Computed values

* TiNb2Mo (space group Fm-3m), (110) surface, 9.1 Å film: LDA (remark: doubtful: it includes the strain energy of another functional's geometry) surface energy σ 2.42 J m⁻²
* GeS2 (space group Fdd2), W substituting for Ge (site 2 of 2), 1 in 12: r2SCAN substitution energy E<sub>sub</sub> 0.82 eV
* Mg<sub>2</sub>Ni<sub>3</sub>B (space group R-3m, #166), B<sub>Ni</sub><sup>0</sup>, 24-atom cell: r2SCAN mean radial shift ⟨Δr⟩ of the defect's first neighbours (negative if inward) -0.026 Å, maximum host-atom displacement 0.242 Å
* CaScTaIr<sub>2</sub>, thin film exposing the (100) face, about 9 Å thick, with Rh for the outermost Ir: PBEsol work function φ 3.49 eV
* Ba<sub>5</sub>Nb<sub>4</sub>O<sub>15</sub> (space group P-3m1, #164), Te<sub>Nb</sub> (6-fold site), 1 in 4: HSE06 theoretical widest band gap in the vicinity of the Fermi level 2.184 eV, theoretical ε(lowest unoccupied) − ε(highest occupied) 1.058 eV, net spin magnetisation per cell 1 μB, maximum local spin moment 0.173 μB; vs measured: undoped Ba5Nb4O15 (P-3m1): band gap = 3.8 eV
* WHg<sub>2</sub>TlF<sub>6</sub> (space group Immm, #71): PBEsol DOS within ~0.4 eV of E<sub>F</sub> 0.830 states/eV per atom
* ordered ZnS<sub>0.25</sub>Se<sub>0.25</sub>Te<sub>0.5</sub> (space group I-4, #82), v<sub>Te</sub><sup>0</sup> (site 1 of 2), 32-atom cell, from the pure elements: PET-MAD-S 1.6 (machine-learned potential) E<sub>form</sub> 3.36 eV
* Sn2Si4C3Ge3 (space group Pm), neutral Si vacancy (site 3 of 4), 24-atom cell: vdW-DF2 DOS within ~0.4 eV of E<sub>F</sub> 0.251 states/eV per atom
* RbWCl<sub>6</sub> (space group R-3m, #166): PET-MAD-S 1.6 (machine-learned potential) (remark: without LO-TO splitting) highest Γ-point phonon frequency 375 cm-1
* V2Co2Au (space group P4/mbm), neutral Co-on-V antisite, 30-atom cell: r2SCAN (remark: doubtful: the cells may be in different spin or electronic states, so their differences needn't come from the stated change) DOS within ~0.4 eV of E<sub>F</sub> 0.782 states/eV per atom, spin polarization near E<sub>F</sub> -7.74 %, net spin magnetisation per cell 1.752 μB, maximum local spin moment 1.868 μB
* (001)-oriented LuNbO<sub>4</sub> surface (space group C2/m, #12), 13.5 Å film: PBEsol electron affinity χ 4.29 eV
* YInSeS<sub>2</sub> (space group Cm, #8): rev-vdW-DF2 cell volume per atom 26.3 Å³ per atom
* HfFe<sub>5</sub> (space group F-43m, #216), Hf<sub>Fe</sub><sup>0</sup> (16-fold site), 24-atom cell, Fe-rich: r2SCAN E<sub>form</sub> 0.25 eV
* Na<sub>2</sub>MnSnSe<sub>4</sub> (space group I-4, #82), Ga<sub>Sn</sub>, 1 in 4: PBEsol substitution energy E<sub>sub</sub> -0.39 eV
* ordered Ag<sub>3</sub>In<sub>0.5</sub>Al<sub>0.5</sub> (space group R-3, #148), v<sub>In</sub><sup>0</sup>, 32-atom cell, from the pure elements: r2SCAN+SOC (remark: doubtful) E<sub>form</sub> 1.22 eV
* Cu<sub>4</sub>Ni (space group I4/m, #87): EAM (force field) bulk modulus B 134 GPa
* ordered Ga<sub>0.625</sub>Al<sub>0.375</sub>Sb (space group Cm, #8), Si<sub>Ga</sub> (site 2 of 3), 10% Si: HSE06 theoretical widest band gap in the vicinity of the Fermi level 0.666 eV, theoretical ε(lowest unoccupied) − ε(highest occupied) 0.000 eV
* Rh<sub>2</sub>PdAl<sub>3</sub> (space group P4/mmm, #123), Hg<sub>Al</sub> (8-fold site), 8.33% Hg: WC DOS within ~0.4 eV of E<sub>F</sub> 0.378 states/eV per atom
* SrAlNbO<sub>5</sub> (space group C2/c, #15), v<sub>Al</sub><sup>0</sup>, 32-atom cell: HISS (remark: doubtful) theoretical widest band gap in the vicinity of the Fermi level 2.140 eV
* PdAg5Sn2 (space group P3m1), Li substituting for Ag (site 3 of 5), 5% Li: r2SCAN volumetric strain based on volume per atom -0.176 %
* (11-20)-oriented LaLuO<sub>3</sub> surface (space group P3m1, #156), 7.5 Å film: HSE06@PBE theoretical direct band gap 4.650 eV; vs measured: LaLuO3 (Pnma): optical gap = 5.6 eV (at an unstated temperature, on a single crystal)
* Zr3US4Se4 (space group Pm): PBEsol total magnetic moment per atom 0.15 Bohr magnetons per atom
* (010)-oriented Y<sub>3</sub>Zn<sub>2</sub>Si<sub>4</sub> surface (space group C2/m, #12), 8.1 Å film: r2SCAN work function φ 4.08 eV
* (001)-oriented Co<sub>3</sub>PtNi<sub>2</sub> surface (space group I4<sub>1</sub>/amd, #141), 15.8 Å film: PBEsol surface energy σ 2.88 J m⁻²
* Ti<sub>5</sub>Te<sub>8</sub> (space group C2/m, #12), v<sub>Ti</sub><sup>0</sup> (7-fold site), 26-atom cell: r2SCAN DOS within ~0.4 eV of E<sub>F</sub> 0.618 states/eV per atom
* (11-20)-oriented Ba<sub>2</sub>AgAuAs<sub>2</sub> surface (space group P-6m2, #187), 9.1 Å film: r2SCAN electron affinity χ 2.82 eV
* ordered K<sub>0.5</sub>Na<sub>0.5</sub>C (space group Pnma, #62): r2SCAN+D3(BJ)-ATM electron band mass 1.32 mₑ
* (10-11)-oriented Pd<sub>2</sub>AuSn<sub>4</sub> surface (space group R-3m, #166), 11.2 Å film: optPBE-vdW (remark: doubtful) work function φ 4.43 eV
* ZrCoZn<sub>4</sub> (space group Pmma, #51), Cu<sub>Co</sub>, 12.5% Cu: r2SCAN DOS within ~0.4 eV of E<sub>F</sub> 0.469 states/eV per atom
* TaNb<sub>2</sub>SiC<sub>4</sub> (space group P3m1, #156): r2SCAN unit-cell edge length a 3.296 Å, cell parameter along the c axis 11.22 Å
* Hf<sub>2</sub>Ti<sub>2</sub>VSe<sub>10</sub>, As<sub>Se</sub> (next to 1 Hf and 2 Ti) in a sheet, 5% As: r2SCAN (remark: doubtful) work function φ 5.55 eV
* Ti<sub>4</sub>SnBiN<sub>2</sub> (space group P-6m2, #187), v<sub>N</sub><sup>0</sup>, 32-atom cell: PBEsol+DMFT largest long-lived d-shell local moment in the paramagnetic state 0.243 μB, largest equal-time local magnetic moment of any d shell 1.611 μB